Calculations on GaAlB2As4 [Pmm2] with HSE06@PBE yield a calculated VBM–CBM gap of 1.45 eV.

Calculations on CuAl₃ [P4/mmm, No. 123] with DFT-PBEsol yield an a of 2.782 angstrom, a cell parameter along the c axis of 7.627 angstrom, a ρ_calc of 4.066 g cm⁻³ and a nearest-neighbor distance averaged over all atoms of 2.644 angstrom.

With CHGNet 0.3.0 (machine-learned potential), we obtain for Ba₂ZrSnO₆ [Fm3̄m, No. 225] (6 GPa) an average volume per atom of 14.4 Å³/atom.

Calculations on PrOCl [P4/nmm] (+1.5% biaxial strain in the (001) plane) with SevenNet-0 (machine-learned potential) yield an E(ε) − E(0) of 2.822 meV/atom and a mean in-plane stress (negative in compression) of 1.532 GPa.

With HSE06@PBE, we obtain for In₅GaP₆ [P3m1, No. 156] a calculated VBM–CBM gap of 1.22 eV.

Calculations on CsNaCl₂ [Cmcm, No. 63] with revPBE+D3(BJ) yield an enthalpy of formation of -2.07 eV/atom.

Calculations on Sr₂TiZrO₆ [P4/mmm, No. 123] with DFT-PBEsol yield a calculated VBM–CBM gap of 2.37 eV.

Calculations on cubic double perovskite Sr₂MgWO₆ (+3.6% biaxial strain parallel to (001)) with DFT-r2SCAN yield an E(ε) − E(0) of 25.34 meV/atom and a mean in-plane stress (negative in compression) of 8.665 GPa.

Calculations on D019 YAl₃ [P6₃/mmc, No. 194] (-1.2% biaxial strain parallel to (0001)) with DFT-r2SCAN (remark: without LO-TO splitting) yield a highest optical phonon frequency at Γ of 337 1/cm.

With PBEsol0, we obtain for fluorite-type BaF₂ (under uniaxial strain of +1.6% in the [111] direction, other dimensions fixed) a calculated VBM–CBM gap of 9.20 eV. Experiment gives unstrained BaF2 (Fm-3m) a band gap of 10.5 eV.

Calculations on LaTiTaO₆ [Pna2₁, No. 33] with TPSS (remark: doubtful) yield an average electron effective mass of 2.16 m0.

With MACE-MPA-0 (machine-learned potential), we obtain for HfNbWC₃ [P3m1, No. 156] a second-order elastic constant C44 of 207.2 GPa, a polycrystalline Poisson's ratio ν (Hill average) of 0.281, a longitudinal acoustic velocity (polycrystalline average) of 6.847 km s⁻¹, a transverse sound velocity v_t of the polycrystalline aggregate of 3.782 km s⁻¹ and an elastic Debye temperature θ_D of 558.5 K.